HSEsol run on orthorhombic CsPbBr3 (Pnma), +2% [100] uniaxial strain finished: calculated smallest direct gap = 3.786 eV
HSE06@PBE run on ordered Ga0.5Al0.5Sb (P-4m2) finished: calculated smallest direct gap = 1.172 eV
r²SCANh run on MgSnSSe (P-6m2) finished: calculated smallest direct gap = 1.254 eV
HSE06@PBE run on BiSb3S6, two-dimensional structure finished: calculated smallest direct gap = 1.934 eV
HSE06@PBE run on CsH2SbO4 (P2_1), (001) in-plane biaxial strain of -1.5% finished: calculated smallest direct gap = 4.604 eV
GW (G0W0 from PBEsol) run on m-HfO2 finished: calculated smallest direct gap = 5.832 eV; vs experiment: smallest direct gap = 5.61 eV (monoclinic, powder, 300 K, diffuse reflectance)
GW (G0W0 from LDA) run on HfSSe (P2/m), (100) in-plane biaxial strain of +0.75% finished: calculated smallest direct gap = 1.304 eV
HSE06@PBE run on ZnGa2S4 (P-42m) finished: calculated smallest direct gap = 3.157 eV
HSE run on defect chalcopyrite CdAl2Te4, (001) in-plane biaxial strain of +3% finished: calculated smallest direct gap = 2.454 eV
HSEsol run on TiSiC2 (R3m), (0001) in-plane biaxial strain of +1% finished: calculated smallest direct gap = 2.227 eV
GW (G0W0 from PBE) run on 2H-AgGaO2 (P63/mmc) finished: calculated smallest direct gap = 2.805 eV; vs experiment: AgGaO2 (Pna21): band gap = 2.2 eV (powder)
HSE run on Sr3Hf2O7 (I4/mmm), lattice fixed to that of Sr3Ti2O7 finished: calculated smallest direct gap = 5.621 eV